Simulation summary

Formula & Space group & System & experiment & Method & Calculated E$_g$^dir [eV] \\
\hline
2H-WS$_2$ & P6$_3$/mmc, no. 194 & +2% uniaxial strain along [11-20] & WS2 (P63/mmc): smallest direct gap 1.97 eV (roughly, as the A exciton's energy, at an unstated temperature, by spectroscopic ellipsometry, on exfoliated multilayer flakes) & LC-ωPBE & 5.900 \\